Simulation summary

crystal & space group & theory & remark & net magnetic moment [μB/atom] & measured \\
\hline
CaFe2O4-type MgAl$_{2}$O$_{4}$ & - & r2SCAN meta-GGA & - & 0.0 & - \\
SbTe$_{3}$ & P4/mmm & r2SCAN+rVV10 & - & 0.0 & - \\
scandium cobalt phosphide Sc$_{2}$Co$_{12}$P$_{7}$ & P$\bar{6}$ & r2SCAN meta-GGA & - & 0.3 & - \\
DyCd$_{5}$ intermetallic & Cmmm & r2SCAN meta-GGA & 4f moments left out & 0.0 & - \\
Ru$_{5}$Ir$_{3}$ intermetallic & Pmm2 & r2SCAN meta-GGA & - & 0.0 & - \\
orthorhombic inverse perovskite Ca$_{3}$GeO & Pnma & r2SCAN meta-GGA & - & 0.0 & - \\
calcium hafnium nitride CaHf$_{3}$N$_{4}$ & Cmmm & r2SCAN meta-GGA & - & 0.0 & - \\
YCuAl2 & R-3m & r2SCAN meta-GGA & - & 0.0 & - \\
zinc molybdenum nitride ZnMoN$_{2}$ & P6$_{3}$mc & r2SCANh & - & 0.0 & - \\
angelellite (Fe$_{4}$O$_{3}$(AsO$_{4}$)$_{2}$) & P$\bar{1}$ & r2SCAN+U & - & 0.0 & - \\
CoPt3 & Pm-3m & r2SCAN+rVV10 & - & 0.8 & saturation moment per atom 0.61 μB \\
La3NS3 & Pnma & r2SCAN+D4 & - & 0.0 & - \\
Mg2Rh3As3 & Immm & r2SCAN meta-GGA & - & 0.0 & - \\
ordered TbTe$_{0.5}$S$_{0.5}$ & R3m & r2SCAN meta-GGA & 4f moments left out & 0.0 & - \\
YZnAl intermetallic & P6$_{3}$/mmc & r2SCAN meta-GGA & - & 0.0 & - \\
CrCo$_{5}$ intermetallic & Amm2 & r2SCAN meta-GGA & - & 1.0 & - \\
Cu$_{2}$SiTeS$_{2}$ & Imm2 & r2SCAN+rVV10 & - & 0.0 & - \\
LaNi2P2 & I4/mmm & r2SCAN meta-GGA & - & 0.0 & - \\
W$_{31}$Pd intermetallic & Fm$\bar{3}$m & r2SCAN meta-GGA & - & 0.0 & - \\
HfRhSn intermetallic & P$\bar{6}$2c & r2SCAN meta-GGA & - & 0.0 & - \\
Sr$_{16}$Y$_{7}$Bi$_{8}$SnO$_{48}$ & P$\bar{1}$ & r2SCANh & - & 0.0 & - \\
TiGe2O6 & P42/mnm & r2SCAN meta-GGA & - & 0.0 & - \\
Ca$_{3}$Rh$_{4}$Sn$_{4}$ intermetallic & I$\bar{4}$3m & r2SCAN meta-GGA & - & 0.0 & - \\
MnNi$_{6}$Al intermetallic & Fm$\bar{3}$m & r2SCAN meta-GGA & - & 0.8 & Mn0.5Al0.5Ni3 (alloy, Pm-3m): saturation moment per atom 0.465 μB (Spontaneous magnetisation extrapolated to 0 K) \\